First-principles data

Within PBE, Sn3Ge5 (space group P-43m) is found to have a density of states within about 0.2 eV of the Fermi level of 0.066 states/eV per atom.
cubic caesium lead bromide (space group #221) (+1.5% (001) biaxial strain) was studied in LDA, where its volume equals 39.8 Å³/atom. In the lab, unstrained CsPbBr3 (Pm-3m) shows a volume of 40.45 Å³/atom (diffraction).
the lutetium tantalum oxide Lu<sub>3</sub>TaO<sub>7</sub> (space group #20) was studied in PBEsol, where its density equals 9.739 g/cm³, its mean distance to the nearest neighbour equals 2.074 Å, its lattice constant a equals 7.419 Å, its lattice constant b equals 10.30 Å, its lattice constant c equals 7.296 Å and its mean distance from the Lu site to its first shell of neighbours equals 2.284 Å.
Within PBEsol, Au<sub>4</sub>OS (space group #215) (remark: doubtful) is found to have a mean distance to the nearest neighbour of 2.084 Å, a lattice constant a of 4.940 Å and a mean distance from the Au site to its first shell of neighbours of 2.056 Å.